Computed values

Q: What does LDA give for C₃H₅NSe₂ [P1̄]?
A: The calculated smallest direct gap is 2.474 eV.

Task: estimate the r2SCAN+rVV10 result for Sb₂STe₂ [P2/m] (+1% strain applied along the [010] axis).
Answer: calculated smallest direct gap 0.324 eV

Q: What does HSE06 give for Cd7S5Se2 [C2/m] (remark: doubtful)?
A: The calculated smallest direct gap is 1.060 eV.

Task: estimate the r2SCAN result for thoreaulite (Ta₂SnO₆) (under 5 GPa pressure).
Answer: calculated smallest direct gap 2.358 eV

Q: What does PBEsol give for MgZn₄Se₄Te [R3m] (constrained to the CdZn₄Se₄Te lattice)?
A: The calculated smallest direct gap is 0.234 eV.

Task: estimate the r2SCANh result for Y3TaS7 [Cmcm].
Answer: calculated smallest direct gap 1.643 eV

Task: estimate the EV93 result for Pb₃CdSe₂Te₂ [R3̄m] (-1.5% (112̄0) biaxial strain).
Answer: calculated smallest direct gap 1.062 eV

Q: What does HSE06+D3(BJ) give for C₅H₅ClIN [P2₁/m]?
A: The calculated smallest direct gap is 3.105 eV.

Q: What does HSE06 give for Ga₆As₅Sb [Pm]?
A: The calculated smallest direct gap is 0.818 eV and the median energy of the optical transitions is 4.518 eV.

Q: What does HSE06+D3 give for C8H20AuF6N4P [C2/m] (at 2 GPa) (remark: doubtful: the k-points may have missed a band edge, or a crossing of bands)?
A: The calculated smallest direct gap is 4.828 eV.

Task: estimate the DD-r2SCANH result for MgZn₂O₃ [P3̄m1] (-0.8% (0001) biaxial strain).
Answer: calculated smallest direct gap 4.274 eV
When MgZn2O3 (alloy, P63mc) is measured, the band gap is 3.99 eV (film, optical transmission).

Q: What does HSE06 give for K₅AgO₂Se [P4/mmm] ([001] axis strained by +2%, remaining dimensions unchanged)?
A: The calculated smallest direct gap is 2.766 eV, the hole mass (harmonic mean over directions) is 2.083 m_e, the energy relative to the unstrained cell is 1.882 meV/atom and the uniaxial stress, positive in tension is 1.009 GPa.

Task: estimate the PBEsol result for CdHgGe₂P₃As [P1].
Answer: calculated smallest direct gap 0.148 eV

Task: estimate the GW (G₀W₀@PBE) result for Ge₄SSe₃ [Pm] (+1% strain applied along the [010] axis).
Answer: calculated smallest direct gap 1.342 eV

Task: estimate the PBEsol result for CsCl-type strontium oxide (under 5 GPa pressure).
Answer: calculated smallest direct gap 2.711 eV
As measured, SrO (Fm-3m) has a smallest direct gap of 5.79 eV (at X, at an unstated temperature, by optical measurements, on a single crystal).

Q: What does HSE06 give for NaCN [Cc] (at 0.5 GPa)?
A: The calculated smallest direct gap is 6.625 eV.

Task: estimate the HSE06@PBE result for PbZn₅Se₆ [P3m1].
Answer: calculated smallest direct gap 1.803 eV

Q: What does r2SCAN+D3(BJ) give for C₈H₂₀Cu₂I₂N₄S₄ [P1̄] (-0.75% (010) biaxial strain)?
A: The calculated smallest direct gap is 2.190 eV.

Q: What does LDA give for γ-indium monoselenide [R3m]?
A: The calculated smallest direct gap is 0.226 eV.
In the lab, it shows a smallest direct gap of 1.35 eV (rhombohedral).

Q: What does HSE06+D3 give for TiBr₂I₂ [Cmmm] (under +1.8% shear between [001] and [100])?
A: The calculated smallest direct gap is 1.284 eV, the hole mass (harmonic mean over directions) is 1.507 m_e, the energy relative to the unstrained cell is 0.101 meV/atom and the shear stress is 0.054 GPa.

Task: estimate the M06-HF result for CdHg₂Zn₂S₅ [R3m].
Answer: calculated smallest direct gap 6.006 eV

Q: What does MN15 give for C₂₈H₁₈N₂O₂ [P2₁/c] (under 4.5 GPa pressure)?
A: The calculated smallest direct gap is 2.142 eV.
Experiment gives C28H18N2O2 (P21/c) an optical gap of 1.7 eV (film, UV-vis absorption edge).

Task: estimate the HSE06 result for ZnSe (zinc selenide) [P4₂/mnm] ((100)-plane biaxial strain: +1.5%, cell clamped out of plane).
Answer: calculated smallest direct gap 2.297 eV, hole mass (harmonic mean over directions) 0.407 m_e, energy relative to the unstrained cell 4.611 meV/atom and mean in-plane stress, positive in tension 1.966 GPa
In experiments on unstrained ZnSe (F-43m), the hole mass is 0.6 m_e (density-of-states). In experiments on unstrained ZnSe (sphalerite, F-43m), the band gap is 2.58 eV (at Γ).

Task: estimate the TPSSh result for Y₃CuS₆ [P1̄].
Answer: calculated smallest direct gap 0.806 eV

Q: What does evGW@r2SCAN give for Ag₃GeF₇ [R3m]?
A: The calculated smallest direct gap is 4.424 eV.

Task: estimate the DD-r2SCANH result for RbNa₂VO₄ [I4̄2m].
Answer: calculated smallest direct gap 7.646 eV

Q: What does r2SCAN0 give for Sn2Ge6Se6TeS [Imm2]?
A: The calculated smallest direct gap is 1.229 eV.

Q: What does HSE06 give for In₃GaPAs₃ [Cm] (+1% (001) biaxial strain)?
A: The calculated smallest direct gap is 0.537 eV.

Q: What does r2SCAN0 give for C18H24N2O4 [P-1] (at 2 GPa)?
A: The calculated smallest direct gap is 2.385 eV.

Task: estimate the HSE06 result for Sn₂SSe [R3m].
Answer: calculated smallest direct gap 1.194 eV

Task: estimate the optB88-vdW result for C₆F₄I₂ [P2₁/c] (under 1 GPa pressure).
Answer: calculated smallest direct gap 2.958 eV

Q: What does PBEsol give for Ti₅Pt₄NiGe₅ [R3m] (under 3 GPa pressure)?
A: The calculated smallest direct gap is 1.220 eV.